## CuMn₂Sb₂ (P6̄m2)
r2SCAN+rVV10 results
ΔHf: -0.05 eV/atom

## Bi₃Ce₂Li₂ (R3̄m)
PBE results
ΔHf: -0.67 eV/atom

## CoRbBr₃ (I4/mcm)
r2SCAN+rVV10 results
ΔHf: -1.15 eV/atom

## cubic antiperovskite AgMn₃N
r2SCAN results
ΔHf: -0.32 eV/atom

## BiBa₂O₃I (P2₁)
r2SCAN+rVV10 results
ΔHf: -2.30 eV/atom

## Pd₃Ni₃Fe₂ (R3̄m)
r2SCAN results
ΔHf: -0.07 eV/atom

## cadmium pyrovanadate (Cd₂V₂O₇) (C2/m)
r2SCAN results
ΔHf: -2.17 eV/atom

## Co₃La₃SrC₃ (Pmmm)
r2SCAN results
ΔHf: -0.13 eV/atom

## iodine(III) fluoride (IF₃) (Pnma)
r2SCAN+rVV10 results
ΔHf: -1.43 eV/atom

## Ba2InO3I (P4/nmm)
r2SCAN+rVV10 results
ΔHf: -2.44 eV/atom

## double perovskite TaAlCa₂O₆
HSE06 results
ΔHf: -3.17 eV/atom

## zircon-type uranous silicate
r2SCAN results
ΔHf: -3.35 eV/atom
lab value: formation enthalpy = -1970 kJ/mol (powder, 298 K, oxide melt solution calorimetry)

## iron triiodide (FeI₃) (P3̄1m)
r2SCAN+rVV10 results
ΔHf: -0.28 eV/atom

## PdRb₂F₆ (Fm3̄m)
r2SCAN results
ΔHf: -2.34 eV/atom

## AgNiBr3 (R-3)
r2SCAN+rVV10 results
ΔHf: -0.54 eV/atom

## TiCr₂O₆ (P2₁)
r2SCAN+rVV10 results
ΔHf: -2.53 eV/atom

## InNa₅S₄ (P2₁/m)
r2SCAN results
ΔHf: -1.23 eV/atom

## ScW2Re3B4 (Pmmm)
r2SCAN results
ΔHf: -0.31 eV/atom

## La3Mg4Cu2 (P-62m)
PBE results
ΔHf: -0.12 eV/atom

## EuAsCl (Pnma)
PBE results
ΔHf: -1.58 eV/atom

## AgLuPbF₆ (Imm2)
HSE06 results
ΔHf: -2.91 eV/atom

## Au₃CsP₆ (P2/m)
r2SCAN results
ΔHf: -0.32 eV/atom

## Ir₆Ce₂B₃ (Pmm2)
PBE results
ΔHf: -0.66 eV/atom

## WSr₂BaO₆ (R3)
r2SCAN results
ΔHf: -2.98 eV/atom